Computed values

Li₂NaInCl₆ (R3, no. 146), -2.4% equibiaxial strain in (101̄0), other strain components zero
functional: PBEsol
calculated smallest direct gap: 3.723 eV

MgHg₂ZnSe₄ (R3m, no. 160)
functional: HISS
calculated smallest direct gap: 1.310 eV
hole mass (harmonic mean over directions): 0.243 m_e
shear modulus (Hill average): 19.65 GPa
Young's modulus (Hill average): 52.82 GPa
elastic constant C11: 87.35 GPa
elastic constant C12: 42.74 GPa

Ca₄N₂HBr (R3̄m, no. 166)
functional: HSE12
calculated smallest direct gap: 3.584 eV

In₄GaPAs₄ (Imm2, no. 44), under uniaxial strain of -2.4% in the [010] direction, other dimensions fixed
functional: r²SCAN+SOC
calculated smallest direct gap: 0.301 eV

MgCd₂S₃ (Immm, no. 71)
functional: B1WC
calculated smallest direct gap: 1.669 eV

BaHfP2O8 (P-3m1), -1.5% biaxial strain in the (0001) plane
functional: HSE06
calculated smallest direct gap: 6.374 eV

cubic K₂LiAlF₆ (Fm3̄m, no. 225)
functional: r²SCANh
calculated smallest direct gap: 10.03 eV

zinc-blende ZnS, under uniaxial strain of -1% in the [001] direction
functional: r²SCAN+D4
calculated smallest direct gap: 2.732 eV
experiment: unstrained ZnS (zincblende, F-43m): band gap 3.54 eV (300 K, direct)

SrMgS₂O₈ (R3̄, no. 148), +3% (0001) biaxial strain
functional: r2SCAN
calculated smallest direct gap: 6.876 eV

Al₂BPAs₂ (P3m1, no. 156), P = 12 GPa
functional: HSE06
calculated smallest direct gap: 1.429 eV

HfSn₃S₈ (R3̄m, no. 166)
functional: GAM
calculated smallest direct gap: 1.065 eV

BN (Fmm2), +2% biaxial strain in the (010) plane, other dimensions held
functional: r2SCAN
calculated smallest direct gap: 5.035 eV
experiment: BN (hexagonal (layered), P63/mmc): smallest direct gap 6.42 eV (film, 300 K, photocurrent excitation spectroscopy)

BaCaMgTe₃ (Cmcm, no. 63), -3% (100) biaxial strain
functional: HSE06
calculated smallest direct gap: 2.162 eV

AlAsGeSe (P3m1)
functional: DD-RSH-CAM
calculated smallest direct gap: 1.979 eV

Mg₃ZnTe₄ (P4̄3m, no. 215)
functional: HSE06
calculated smallest direct gap: 2.760 eV

Rb₂ZnO₂ (Ibam, no. 72)
functional: HSE06
calculated smallest direct gap: 3.475 eV

InSiS₃ (P3̄1m, no. 162), -0.5% (0001) biaxial strain
functional: r²SCAN+D4
calculated smallest direct gap: 2.427 eV

BaCa₂PAs (P4mm, no. 99), lattice fixed to that of BaCa₂PSb
functional: PBEsol
calculated smallest direct gap: 1.681 eV

MgZnO₂ (P4/nmm, no. 129), -2% (001) biaxial strain
functional: WC
calculated smallest direct gap: 3.122 eV
experiment: MgZnO2 (alloy, P63mc): band gap 4.5 eV (film)

Ca₄Bi₂O (I4/mmm, no. 139), sheared by +6.75% between the [001] and [110] axes
functional: PBE0
calculated smallest direct gap: 2.376 eV

cubic KTaO₃, under uniaxial strain of -1% in the [111] direction
functional: HSE06
calculated smallest direct gap: 4.107 eV
energy relative to the unstrained cell: 1.183 meV/atom
uniaxial stress, positive in tension: -2.840 GPa
experiment: unstrained KTaO3 (Pm-3m): smallest direct gap 4.15 eV (295 K, spectroscopic ellipsometry)

MgBe5S2Te4 (P3m1)
functional: TPSSh
calculated smallest direct gap: 1.732 eV

BePbZn₂S₄ (I4̄2m, no. 121)
functional: HSE06
calculated smallest direct gap: 2.847 eV

LaTaO4 (Cmc21), -1% uniaxial strain along [010]
functional: rev-vdW-DF2
calculated smallest direct gap: 3.488 eV

In₂Ga₅AlN₈ (P3m1, no. 156)
functional: HISS+SOC
calculated smallest direct gap: 2.054 eV

ZnSiAsSb (Cc)
functional: r2SCAN
calculated smallest direct gap: 1.187 eV

Ag₂Al₂Se₂TeS (P1, no. 1), P = 2 GPa
functional: SCAN
calculated smallest direct gap: 1.844 eV

BiSeCl (P63mc)
functional: HSE06+D3
calculated smallest direct gap: 2.088 eV

MgAl₂TiO₆ (R3, no. 146), under uniaxial strain of -1.2% in the [0001] direction
functional: DD-RSH-CAM
calculated smallest direct gap: 7.291 eV

BaTl2Se4 (Cccm)
functional: HSE06
calculated smallest direct gap: 2.055 eV
hole mass (harmonic mean over directions): 0.695 m_e

NaBa4CuC2O10 (I-42m)
functional: LDA
calculated smallest direct gap: 1.683 eV

BaLi₂Se₂ (I4/mmm, no. 139)
functional: MVS
calculated smallest direct gap: 2.350 eV